{"formula": "β-As2Te3", "sg": "R-3m", "case": "electrons", "xc": "r2SCAN with spin–orbit coupling", "remark": "The undoped crystal's own electrons and holes change the coefficient by 10 μV/K or more up to 10¹⁸ per cm³ at 300 K, up to 10¹⁹ at 600 K and up to 10²⁰ at 900 K, and the second set's often at heavier doping and lower temperature too. Those values hang on the gap, and on giving electrons and holes the same relaxation time. r2SCAN usually makes a gap too narrow. HSE06 gives these bands a gap of 0.38 eV", "(S²σ/τ)_max at T = 600 K subject to abs(S) ≥ 100 μV/K [×10¹⁰ W/(m K² s)]": 64}
{"formula": "ZrSn2Se4", "sg": "Pbam", "xc": "HSE06 with spin–orbit coupling", "Seebeck coefficient at zero doping and T = 600 K [μV/K]": -1}
{"formula": "BiSb3Te6", "sg": "R-3m", "case": "hole carriers", "xc": "r2SCAN with spin–orbit coupling", "remark": "The undoped crystal's own electrons and holes change the coefficient by 10 μV/K or more up to 10¹⁸ per cm³ at 300 K, up to 10¹⁹ at 600 K and up to 10²⁰ at 900 K, and the second set's often at heavier doping and lower temperature too. Those values hang on the gap, and on giving electrons and holes the same relaxation time. r2SCAN usually makes a gap too narrow. HSE06 gives these bands a gap of 0.14 eV", "(S²σ/τ)_max at T = 900 K [×10¹⁰ W/(m K² s)]": 57}
{"formula": "α-Ti3AlC2", "xc": "HSE06 with spin–orbit coupling", "Seebeck coefficient Sc of the undoped material at 300 K [μV/K]": -6, "Seebeck coefficient Sc of the undoped material at 600 K [μV/K]": -11, "Seebeck coefficient Sc of the undoped material at 900 K [μV/K]": -17}
{"formula": "La2Mn2C3", "sg": "C2/m", "xc": "r²SCAN", "remark": "With all its spins parallel, the crystal lies 69 meV per spin above this order in r2SCAN, which is far more than in the model. So its spins don't follow the model, and none of these values can be relied on", "ΘCW [K]": 219}
{"formula": "3R-CaGe2", "case": "hole carriers", "xc": "HSE06 with spin–orbit coupling", "Seebeck coefficient at 600 K and a carrier concentration of 1e+18 cm⁻³ [μV/K]": -39, "Seebeck coefficient at 600 K and a carrier concentration of 1e+19 cm⁻³ [μV/K]": -39, "Seebeck coefficient at 600 K and a carrier concentration of 1e+20 cm⁻³ [μV/K]": -36, "Seebeck coefficient at 600 K and a carrier concentration of 1e+21 cm⁻³ [μV/K]": 15}
{"formula": "Ti5FeRh6", "sg": "Immm", "xc": "r2SCAN with spin–orbit coupling", "magnetic anisotropy energy density [MJ/m³]": 0.12, "MAE [meV per magnetic atom]": 0.12}
{"formula": "GeVO4", "sg": "I-4", "case": "at 600 K", "xc": "r2SCAN+U", "κ_lat [W m⁻¹ K⁻¹]": 2.2, "lattice thermal conductivity κ_pure of isotopically pure material [W m⁻¹ K⁻¹]": 2.2, "phonon thermal conductivity for a grain size of 100 nm [W m⁻¹ K⁻¹]": 2.1, "phonon thermal diffusivity Dph [mm²/s]": 1.1, "heat capacity at constant volume (Cv) [MJ/(m³ K)]": 2.09, "heat-capacity-weighted anharmonic linewidth (% of frequency)": 6.5}
{"formula": "PtSSe/BiTeCl bilayer", "xc": "r2SCAN+rVV10", "interface dipole (ID) [eV]": -0.008}
{"formula": "MoP", "sg": "P-6m2", "case": "dilute Sn solute", "xc": "r²SCAN", "remark": "it replaces P", "binding energy Eb of the most strongly bound adjacent solute–vacancy pair [eV]": 1.20}
{"formula": "Co8IrS8", "sg": "Fm-3m", "case": "Mössbauer signal from 193Ir nuclei", "xc": "r²SCAN", "Ir quadrupole splitting [mm/s]": 0.14, "electric field gradient Vzz at Ir [×10²¹ V/m²]": 0.90, "EFG asymmetry parameter η at the Ir site": 0.00}
{"formula": "La4O4Se3", "sg": "Amm2", "xc": "GW (G0W0 from r2SCAN)", "theoretical band gap Eg [eV]": 2.62, "expt.": "band gap = 1.89 eV (diffuse reflectance)"}
{"formula": "Zn3Fe4Mo6O24", "sg": "P-1", "xc": "r²SCAN", "magnetic Curie temperature [K]": 59, "magnetic transition temperature (MFA) [K]": 243, "ΘCW [K]": -18, "magnon bandwidth [meV]": 191, "spin-wave exchange stiffness D [meV Å²]": 25, "exchange stiffness constant Aex [pJ/m]": 0.28}
{"formula": "C6H5Cu2N5", "sg": "P21/c", "case": "vacancy on the H sublattice, reduced coordinates (0.15, 0.18, 0.44), position 4e", "xc": "HSE06", "(-1/+1) defect level above the top of the valence band [eV]": 1.60, "(-1/+1) defect level below the bottom of the conduction band [eV]": 1.40}
{"formula": "RhAuBi6", "sg": "C2/m", "xc": "r2SCAN+rVV10", "electric field gradient Vzz at Au [×10²¹ V/m²]": 3.27, "EFG asymmetry parameter η at the Au site": 0.23, "magnitude of the Au quadrupole coupling constant [MHz]": 43.2, "position of the highest-frequency peak in the gold NQR spectrum [MHz]": 21.8}
{"formula": "MnNi7Bi2As2", "sg": "I4/mmm", "xc": "r2SCAN with spin–orbit coupling", "magnetic anisotropy energy density [MJ/m³]": -0.30, "MAE [meV per magnetic atom]": -0.35}
{"formula": "Y2PtS", "sg": "R-3m", "xc": "r²SCAN", "net magnetic moment μ [μB/atom]": 0.00}
{"formula": "ZnIBr2", "sg": "P1", "xc": "r2SCAN+rVV10 shifted to the HSE06 gap", "Abbe number (νd)": 12}
{"formula": "Ba2Sr6Ag", "sg": "Fm-3m", "xc": "r²SCAN", "electric field gradient Vzz at Sr [×10²¹ V/m²]": -3.76, "EFG asymmetry parameter η at the Sr site": 0.28, "magnitude of the Sr quadrupole coupling constant [MHz]": 27.7, "position of the highest-frequency peak in the strontium NQR spectrum [MHz]": 4.59}
{"formula": "BiClTe on SnS2", "xc": "HSE06 with a spin-orbit shift", "theoretical band gap of SnS2 [eV]": 2.457, "theoretical band gap of BiClTe [eV]": 1.337}
{"formula": "single-layer GeSe contacted by Pt(111)", "xc": "r2SCAN+rVV10", "remark": "the sheet didn't stay whole", "vertical distance between the monolayer and the surface [Å]": 2.07}
{"formula": "CaB2O4", "sg": "Pbcn", "case": "hole carriers", "xc": "HSE06 with spin–orbit coupling", "Seebeck coefficient at 300 K and a carrier concentration of 1e+18 cm⁻³ [μV/K]": 666, "Seebeck coefficient at 300 K and a carrier concentration of 1e+19 cm⁻³ [μV/K]": 468, "Seebeck coefficient at 300 K and a carrier concentration of 1e+20 cm⁻³ [μV/K]": 274, "Seebeck coefficient at 300 K and a carrier concentration of 1e+21 cm⁻³ [μV/K]": 109}
{"formula": "Co4RuGa5", "sg": "P4/mmm", "xc": "r2SCAN with spin–orbit coupling", "magnetic anisotropy energy density [MJ/m³]": 0.23, "MAE [meV per magnetic atom]": 0.043}
{"formula": "Rb6CuF12", "sg": "R-3", "xc": "r²SCAN", "Js [T]": 0.030}